Computed values

Cu$_{3}$Ag [Imma, no. 74] | SevenNet-0 (machine-learned potential) | volume 13 Å³/atom
W$_{4}$NbTa [P-1, no. 2] | LDA | volume 16 Å³/atom
SrBa$_{3}$O$_{8}$ [Fmmm, no. 69] | SevenNet-l3i5 (machine-learned potential) | volume 18 Å³/atom
Li$_{9}$SiGe$_{2}$ [Immm, no. 71] | LDA | volume 14 Å³/atom
SrCaInN [Cmcm] | PET-MAD-S 1.6 (machine-learned potential) | volume 24 Å³/atom
AuGaS2 [R-3m] | SevenNet-0 (machine-learned potential) | volume 21 Å³/atom
CuInSeS [P1] | vdW-DF2 | volume 26 Å³/atom
LaZrNbN3 [P21/m] | r²SCAN | volume 13 Å³/atom
VZnO$_{3}$ [Cmcm, no. 63] | TM | volume 14 Å³/atom
MgO$_{3}$ [Aea2, no. 41] | r²SCAN | volume 9 Å³/atom
In$_{2}$Bi$_{2}$Sb$_{2}$Te$_{9}$ [Cm, no. 8] | r2SCAN+D3(BJ) | volume 33 Å³/atom
Na$_{2}$FrAsS$_{4}$ [I-42m, no. 121] | PET-MAD-S 1.6 (machine-learned potential) | volume 30 Å³/atom
Cu$_{2}$NiTi [P4/nmm, no. 129] | PBEsol | volume 12 Å³/atom
Zn$_{5}$Mg$_{3}$S$_{3}$O$_{2}$SeTe$_{2}$ [Pmm2, no. 25] | r²SCAN | volume 21 Å³/atom
BiInRbCsI$_{6}$ [R3, no. 146] | MACE-MPA-0 (machine-learned potential) | volume 52 Å³/atom
Cd$_{2}$MgSTe$_{2}$ [P3m1, no. 156] | PET-MAD-S 1.6+D3(BJ) (machine-learned potential) | volume 31 Å³/atom
Pt$_{4}$ZrS$_{5}$Se$_{5}$ [Cm, no. 8] | rVV10 | volume 22 Å³/atom
V5W2Cr [I4/mmm] | r²SCAN | volume 14 Å³/atom
CsK4H5 [C2/m] | PBEsol | volume 24 Å³/atom
Ir$_{6}$TiMg$_{5}$ [Immm, no. 71] | r²SCAN | volume 15 Å³/atom
TiIr2Ga [I4/mmm] | PBEsol | volume 14 Å³/atom
Al$_{2}$Te$_{5}$ [C2/m, no. 12] | r2SCAN+D3(BJ) | volume 33 Å³/atom
Zn$_{3}$Rh$_{4}$Sb [I4/mmm, no. 139] | PET-OMAD-S (machine-learned potential) | volume 14 Å³/atom
Ni$_{5}$O$_{8}$ [C2/m, no. 12] | PBEsol (remark: not the ground state; doubtful) | volume 9 Å³/atom
Ag$_{3}$Pd$_{5}$ [Cmmm, no. 65] | PBEsol | volume 15 Å³/atom
Pb$_{4}$Ge$_{2}$TeSe$_{5}$ [C2/m, no. 12] | PET-OMAD-S (machine-learned potential) | volume 27 Å³/atom
NiI$_{3}$ [R-3, no. 148] | r2SCAN+D3(BJ) | volume 32 Å³/atom
Al$_{5}$AuIrLa [Imm2, no. 44] | PET-OMAD-S (machine-learned potential) | volume 19 Å³/atom
Bi$_{3}$SnAsS$_{7}$ [Cm, no. 8] | PBEsol | volume 24 Å³/atom
MnCuO$_{2}$F$_{2}$ [Cmmm, no. 65] | rVV10 (remark: doubtful) | volume 12 Å³/atom
ZrF$_{4}$ [Ccce, no. 68] | rVV10 | volume 12 Å³/atom; vs experiment: ZrF4 (P42/m): volume = 12.04 Å³/atom (293 K, diffraction)
AlCuAg [P2$_{1}$/m, no. 11] | r²SCAN | volume 14 Å³/atom